Within r2SCAN, TaHfC2 (P4/mmm) is found to have a volume per atom of 12 Å3/atom.

When Hf (P63/mmc) is measured, the volume is 22.35 Å³/atom (diffraction). Within PBEsol, hcp hafnium metal is found to have a volume per atom of 22 Å3/atom.

Experiment gives Ge (Fd-3m) at ambient pressure a volume of 22.63 Å³/atom (298 K, diffraction). lonsdaleite germanium (P = 1.5 GPa) was studied in Tersoff (force field), where its volume per atom equals 22 Å3/atom.

In the lab, MnZn3 (Pm-3m) shows a volume of 14.38 Å³/atom (diffraction). MnZn3 (P63/mmc) was studied in PBEsol, where its volume per atom equals 13 Å3/atom.

Within PBE, TmMo2Fe10 (Immm) is found to have a volume per atom of 13 Å3/atom.

Within MACE-MPA-0 (machine-learned potential), TaVCSi (R3m) (+2.25% biaxial strain parallel to (0001)) is found to have a volume per atom of 13 Å3/atom.

Within PBE, Ga4N3As (Cm) is found to have a volume per atom of 14 Å3/atom.

Within MACE-MPA-0 (machine-learned potential), Na3Ag3O2I2 (P-4m2) (+2% biaxial strain in the (001) plane) is found to have a volume per atom of 21 Å3/atom.

Ca4PNbS8 (C2/m) was studied in PBE, where its volume per atom equals 23 Å3/atom.

Lu2S2Se (P-3m1) was studied in PET-OMat-S+D3(BJ) (machine-learned potential), where its volume per atom equals 30 Å3/atom.

Sr2TiCoO6 (P4/mmm) (+1.5% uniaxial deformation along [001]) was studied in CHGNet 0.3.0 (machine-learned potential), where its volume per atom equals 12 Å3/atom.

Within PBEsol, Sb2GaP2As (P3m1) (remark: doubtful: it relaxed to a cell whose proportions differ from the given one's by over 8%) is found to have a volume per atom of 28 Å3/atom.